## YPt2Sn [No. 225]
optB88-vdW results
volume: 20.2 Å³ per atom

## NbTa2 [No. 164]
PET-OMAD-S (machine-learned potential) results
lowest optical phonon at the zone centre (negative if imaginary): 81.77 cm⁻¹

## LuHf2B6 [No. 166]
GGA-PBEsol results
bulk modulus: 240 GPa

## rock salt SrS [No. 225], +3.6% biaxial strain parallel to (001), zero out-of-plane strain
PBE0@PBE results
calculated smallest direct gap: 4.810 eV
observed: unstrained SrS (NaCl type, Fm-3m): smallest direct gap = 4.83 eV (single crystal, 2 K, direct gap at X point)

## wurtzite ZnTe
Stillinger-Weber (force field) results
volume: 28.4 Å³ per atom
observed: volume = 27.59 Å³/atom (diffraction)

## Y3PbC [No. 221]
PET-OMAD-S (machine-learned potential) results
remark: without LO-TO splitting
top optical phonon: 389 cm⁻¹

## AlSb [No. 216]
HSE06@PBE results
calculated smallest direct gap: 2.253 eV
observed: smallest direct gap = 2.22 eV (300 K)

## Ni3Se2 [R32], on the lattice of Ni3S2
GGA-PBEsol results
mean distance to the nearest neighbour: 2.220 Å
mean distance from the Se site to its 6 nearest neighbours: 2.274 Å

## PbTa2O6 [No. 162]
PET-OMAD-S (machine-learned potential) results
bulk modulus: 98 GPa

## antiperovskite Sc3InN [Pm-3m]
PET-OMat-S (machine-learned potential) results
lowest optical phonon at the zone centre (negative if imaginary): 146.6 cm⁻¹

## AlBP2 [P3m1]
GGA-PBEsol results
lattice constant a: 3.486 Å
lattice constant c: 5.989 Å
density: 2.628 g/cm³
mean distance to the nearest neighbour: 2.079 Å
shortest distance from P to its first shell of neighbours: 1.977 Å
longest distance from P to its first shell of neighbours: 2.373 Å

## hcp Mg [No. 194]
r²SCAN results
remark: doubtful
mean Fermi velocity: 9.213 10⁵ m/s